First-principles data

1. WNb3Se7Te [P3m1], -1.5% biaxial strain in the (0001) plane: PBE+D3(BJ) (remark: doubtful) N(E) within ~0.4 eV of EF 0.603 states/eV per atom
2. Ti4PdPt3Sn4 [P-43m]: GGA-PBEsol atomic volume 19.4 A^3/atom
3. monoclinic FePd [C2/m, monoclinic]: GGA-PBE (remark: without LO-TO splitting) maximum zone-center phonon frequency (no LO-TO splitting) 264 cm-1
4. orthorhombic AgSbS2 [Pmmm, orthorhombic], +2.4% biaxial strain in the (001) plane, other dimensions held: GGA-PBEsol average nearest-neighbour interatomic distance 2.521 Å, minimum distance from Sb to its nearest neighbors 2.726 Å, maximum distance from Sb to its first-shell neighbors 2.726 Å
5. orthorhombic AuNiSe2 [Amm2, orthorhombic]: GGA-PBEsol crystallographic density Dx 8.301 g/cm³, average nearest-neighbour interatomic distance 2.387 Å, cell parameter a 17.12 Å, b-axis lattice constant 3.909 Å, unit-cell parameter c 7.420 Å, average distance from the Ni site to its 5 nearest neighbors 2.446 Å
6. CuBiTe2 [P-4m2]: GGA-PBEsol calculated band gap 0.00 eV
7. rhombohedral SnSi7 [R3, rhombohedral], at 1.5 GPa: GGA-PBEsol (remark: without LO-TO splitting) maximum zone-center phonon frequency (no LO-TO splitting) 485 cm-1
8. trigonal LaLuY2O6 [P3m1, trigonal]: GGA-PBE calculated lowest direct bandgap 4.160 eV
9. WMoCo2Al4 [Pmm2]: WC (remark: not the ground state) N(E) within ~0.2 eV of EF 0.812 states/eV per atom, spin polarization ratio near the Fermi energy 6.08 %, largest atomic spin magnetic moment 0.856 μB
10. orthorhombic NaNbO3 [Amm2, orthorhombic]: GGA-PBEsol (remark: doubtful) minimum optical phonon frequency ω_min at the Γ point (imaginary modes negative) 54.00 cm-1
11. trigonal SnZn2O3 [P3m1, trigonal]: GGA-PBE atomic volume 14.4 A^3/atom
12. NaCl-type AgI: GGA-PBE atomic volume 29.9 A^3/atom [lab value: AgI (P6mm): volume 34.45 Å³/atom (diffraction)]
13. orthorhombic InVSe4 [Cmmm, orthorhombic], at 5 GPa: GGA-PBE N(E) within ~0.2 eV of EF 0.586 states/eV per atom, spin polarization ratio near the Fermi energy 40.44 %, largest atomic spin magnetic moment 0.877 μB
14. 3C-BaCrO3: GGA-PBE (remark: not the ground state) atomic volume 12.5 A^3/atom
15. tetragonal MnPtNi6 [P4/mmm, tetragonal]: GGA-PBEsol cell parameter a 3.553 Å, unit-cell parameter c 7.128 Å, crystallographic density Dx 11.11 g/cm³, average nearest-neighbour interatomic distance 2.489 Å
16. orthorhombic SiSe2: PBEsol+D3 (remark: doubtful: it relaxed to a cell whose proportions differ from the given one's by over 8%) calculated lowest direct bandgap 1.642 eV